DFT results

Formula	Symmetry	System	Theory	Remark	K0 [GPa]	expt.
monoclinic Pb3O4 (red lead)	#14	same cell size and shape as Sn3O4	r2SCAN+rVV10	-	66	-
rhombohedral MnCr2SnSe6	#146	-	MACE-MPA-0 (machine-learned potential)	-	56	-
cubic PbTe2	#205	-	PET-OMat-S (machine-learned potential)	-	29	-
cubic MgHg3S4	#215	-	LDA	-	67	-
Sc2InSe	P63/mmc	-	PET-OMat-S (machine-learned potential)	-	67	-
GaAlBSb3	Cm	-	r2SCAN	-	66	-
CrPtAl	P63/mmc	-	PBEsol	not the ground state	141	-
rhombohedral Sr4Te3	#166	-	GAM	-	24	-
tetragonal NiW8	#139	-	MACE-MPA-0 (machine-learned potential)	-	309	-
B2 plutonium monotelluride	-	-	vdW-DF2	-	44	PuTe (Fm-3m): bulk modulus 34 GPa (high-pressure X-ray diffraction)
La8As2Te4SeS	C2/m	-	PBEsol	-	68	-
rhombohedral B13C2	-	-	PET-MAD-S 1.6 (machine-learned potential)	-	181	bulk modulus 222 GPa (trigonal boron carbide, ordered, single crystal, 293 K, single-crystal XRD in diamond anvil cell)
cubic SrAu4Sn	#216	-	PBEsol	-	102	-
orthorhombic Fe2PtPdNi4	#25	-	EAM (force field)	-	168	-
orthorhombic Nb3Ru5Ir4	#47	same cell size and shape as Nb3Ru5Co4	PBEsol	-	481	-
tetragonal Zr2WAl	#123	same cell size and shape as Ti2WAl	r2SCAN	-	241	-
Sr2CdSeO6	Fm-3m	on the lattice of Ba2CdSeO6	r2SCAN	-	100	-
cubic NiH3	#221	-	r2SCAN	-	195	-
tetragonal Co5PtCu	#107	-	EAM (force field)	-	171	-
Rh2B3	P63/mmc	-	HSE06	-	283	-
trigonal CoNiAg	#156	-	EAM (force field)	-	135	-
Ag6Pd	R-3	-	HSE06	-	97	-
monoclinic Pt2NiAgAl8	#10	-	EAM (force field)	-	121	-
monoclinic Zr2CoPtSi2	#12	-	PBEsol	-	195	-
tetragonal Rb2TeCl4I2	#87	same cell size and shape as Cs2TeCl4I2	PBEsol	-	8	-
monoclinic HfTa2CrC4	#12	-	MACE-MPA-0 (machine-learned potential)	-	291	-
rhombohedral Pb2LaTaO6	#148	-	PBEsol	-	105	-
InGaO3 II	-	-	PBEsol	-	186	-
Pb2CdSnS4	R-3m	-	SevenNet-l3i5 (machine-learned potential)	-	58	-
cubic ScPdLiAl	#216	same cell size and shape as ScNiLiAl	r2SCAN	-	141	-
monoclinic In5P3As2	#5	-	PET-OMat-S (machine-learned potential)	-	53	-
Co2SbPO6	Cmcm	-	PET-OMat-S (machine-learned potential)	not the ground state	89	-